Simulation summary

[LDA] I2Pd5Sc [I4/mmm], sheet, 2-layer slab: density of states within about 0.2 eV of the Fermi energy = 0.474 states/eV per atom
[PBEsol] CoCu5(0 0 1) [P2/m], 12.4 Å slab: γ_surf = 1.7 J m⁻²
[PBE] Al2GdO6Y [R32]: calculated band gap = 3.1 eV
[PBE] orthorhombic chromium vanadate [Cmcm]: a-axis lattice constant = 5.585 angstrom, lattice constant b = 8.355 angstrom, c = 6.103 angstrom; vs lab value: a = 5.589, b = 8.252, c = 5.993 Å (on the paper's own axes)
[revPBE+D3(BJ)] ordered CdS0.25Se0.75(0 1 0) [Cm], 6.4 Å slab: IP = 5.8 eV
[PBE] Zn2STe [R3m], Cl substituting for S, 1 in 7: calculated largest gap near E_F = 0.390 eV, calculated energy gap between occupied and unoccupied states = 0.000 eV; vs lab value: undoped ZnS0.5Te0.5 (alloy): band gap = 2.36 eV
[PBEsol] RuTeSe [Pmn21], (010) surface, 12.3 Å film: WF = 4.7 eV
[PBE] ordered Cd0.4Zn0.6S [Cm], v_S^0 defect (site 2 of 5), vs. pure elements, 30 atoms/cell (remark: doubtful: it includes the strain energy of another functional's geometry): defect formation enthalpy ΔH_f = 2.8 eV
[rev-vdW-DF2] Janus PtSSe, sheet, 3-layer slab (remark: doubtful): electron affinity (EA) = 5.6 eV
[PBEsol] MnNiTe2 [P-3m1]: density of states within about 0.2 eV of the Fermi energy = 0.608 states/eV per atom, Fermi velocity averaged over the Fermi surface = 4.162 10⁵ m/s, near-E_F spin polarization = 3.71 %, maximum spin magnetic moment on a single atom = 3.204 μ_B
[rev-vdW-DF2] GST124 (GeSb2Te4) [R3m], Te_i^0 defect, 28-atom simulation cell: largest atomic shift in the host crystal = 1.096 angstrom
[LDA] ordered MoVSe0.5Te3.5 [P3m1]: density of states within about 0.4 eV of the Fermi energy = 0.404 states/eV per atom, near-E_F spin polarization = -11.33 %, maximum spin magnetic moment on a single atom = 1.120 μ_B
[PBE+D3(BJ)] barium chloride (BaCl2), (10-10) film, ~14 Å thick, outermost Cl replaced by F: electron affinity (EA) = 1.9 eV
[MEAM (force field)] MnFeNi [I4mm], (110) surface, 8.6 Å film: γ_surf = 1.9 J m⁻²
[PET-OMAD-S (machine-learned potential)] TaNb3N4 [Pmm2], neutral N vacancy (next to 4 Nb and 2 Ta), 32-atom cell, from the pure elements: defect formation enthalpy ΔH_f = 3.9 eV
[r2SCAN+D4] rutile magnesium fluoride(1 1 0), 9.8 Å slab: electron affinity (EA) = 2.4 eV